Simulation summary

1T-Se2V (P-3m1), shear strain of +3% between the [1-100] and [11-20] directions by rVV10 → lowest optical phonon at the zone centre (negative if imaginary) 133.8 cm⁻¹
NiAs-type NbS (P63/mmc) by PET-OMat-S (machine-learned potential) → volume 15.7 Å³ per atom; vs measured: volume = 15.42 Å³/atom (diffraction)
Ga5N3Sb2 (R3m) by HISS → calculated band gap 0.00 eV
O3SiZn (Amm2) by r2SCAN → electron effective mass 0.43 electron masses
HgPbSe2 (P-4m2) by PBEsol → highest zone-centre vibration of the computed cell 159.6 cm⁻¹, energy of mixing from HgSe and PbSe in the F-43m structure 39.02 meV/atom
TiCd2 (P4/nmm), on the lattice of TiAg2 by HISS → calculated band gap 0.00 eV
NiTa (Cmcm) by TM → density of states within about 0.2 eV of the Fermi level 0.846 states/eV per atom, mean Fermi velocity 2.556 10⁵ m/s
C7PbSi6 (R3m) by PET-OMAD-S (machine-learned potential) → volume 11.3 Å³ per atom
Ga2MnSn6 (P-62m) by AM05 (remark: not the ground state; doubtful) → spin polarisation near the Fermi level -12.84 %
AlAs3B2 (P3m1) by HSE06 → calculated band gap 0.90 eV
HfZrCr2Mo2 (Imm2) by PBEsol → volume 16.1 Å³ per atom
Al2As2GaP (I-4m2), +2% uniaxial strain parallel to [001] by r2SCAN → energy relative to the unstrained cell 2.377 meV/atom, uniaxial stress, positive in tension 1.787 GPa
Cd3In3P3SSe2 (Cm), at 1 GPa by SevenNet-l3i5 (machine-learned potential) (remark: without LO-TO splitting) → highest zone-center phonon 322 cm⁻¹
ordered CdS0.6Te0.4 (I-4m2) by LAK (remark: doubtful: it includes the strain energy of another functional's geometry) → formation energy -0.77 eV per atom
CaCu (Cmcm) by r²SCAN-L → density of states within about 0.2 eV of the Fermi level 0.550 states/eV per atom, mean Fermi velocity 5.457 10⁵ m/s
CdO3Zn2 (Cmc2_1) by CAM-B3LYP → calculated band gap 4.86 eV